1. KO3Br in No. 160: PET-OMAD-S (machine-learned potential) Hill shear modulus 14.42 GPa, Hill Young's modulus E_H 34.12 GPa, elastic constant C11 46.75 GPa, elastic constant C12 13.65 GPa, elastic constant C13 9.51 GPa, elastic constant C33 19.22 GPa
2. ordered RuGe0.5Si0.5 in No. 123: PBEsol Hill shear modulus 103.1 GPa, Hill Young's modulus E_H 272.7 GPa, elastic constant C11 485.7 GPa, elastic constant C12 141.7 GPa, elastic constant C13 147.2 GPa, elastic constant C33 465.5 GPa
3. rock-salt CsF in Fm-3m: LDA Hill shear modulus 11.93 GPa, Hill Young's modulus E_H 32.05 GPa, elastic constant C11 67.15 GPa, elastic constant C12 17.61 GPa, elastic constant C44 6.96 GPa, isotropic Poisson ratio (VRH) 0.343; vs observed: shear modulus 9.61 GPa (NaCl structure, polycrystal, 298 K, Voigt-Reuss-Hill average of single-crystal constants, from single-crystal elastic constants), Young's modulus 25.41 GPa (NaCl structure, polycrystal, 298 K, Voigt-Reuss-Hill average of single-crystal constants, from single-crystal elastic constants), C11 44.06 GPa (NaCl structure), C12 13.8 GPa (NaCl structure), C44 7.03 GPa (NaCl structure), Poisson's ratio 0.318 (Voigt-Reuss-Hill average of Haussühl's measured elastic constants)
4. zincblende Sn0.5Si0.5: PET-OMAD-S (machine-learned potential) Hill shear modulus 30.09 GPa, Hill Young's modulus E_H 76.62 GPa, Γ-point frequency of the computational cell's topmost phonon branch 346.8 cm⁻¹, mixing enthalpy (reference states: Sn and Si, both in space group Fd-3m) 140.0 meV atom⁻¹, isotropic Poisson ratio (VRH) 0.273, longitudinal acoustic velocity (polycrystalline average) 4.613 km s⁻¹
5. InGa2AlAs4 in P-4m2: PET-OMAD-S (machine-learned potential) Hill shear modulus 31.65 GPa, Hill Young's modulus E_H 81.09 GPa, elastic constant C11 110.7 GPa, elastic constant C12 26.40 GPa, elastic constant C13 47.84 GPa, elastic constant C33 90.11 GPa
6. B3 AlSb: LDA Hill shear modulus 29.65 GPa, Hill Young's modulus E_H 75.63 GPa, elastic constant C11 83.48 GPa, elastic constant C12 42.52 GPa, elastic constant C44 37.98 GPa; vs observed: shear modulus 33 GPa (polycrystal, 298 K), Young's modulus 83 GPa (polycrystal, 298 K), C11 87.7 GPa, C12 43.4 GPa, C44 41.55 GPa (sphalerite, 300 K, ultrasonic wave propagation)
7. InAuPdSn in No. 156: PET-MAD-S 1.6 (machine-learned potential) Hill shear modulus 23.59 GPa, Hill Young's modulus E_H 65.06 GPa, elastic constant C11 113.6 GPa, elastic constant C12 96.47 GPa, elastic constant C13 56.93 GPa, elastic constant C33 157.3 GPa
8. ordered Cd0.75Hg0.25S in No. 215: PBEsol Hill shear modulus 16.95 GPa, Hill Young's modulus E_H 46.56 GPa, Γ-point frequency of the computational cell's topmost phonon branch 284.2 cm⁻¹, excess enthalpy over a mechanical mixture of F-43m HgS and F-43m CdS 2.326 meV atom⁻¹, isotropic Poisson ratio (VRH) 0.374, longitudinal acoustic velocity (polycrystalline average) 3.897 km s⁻¹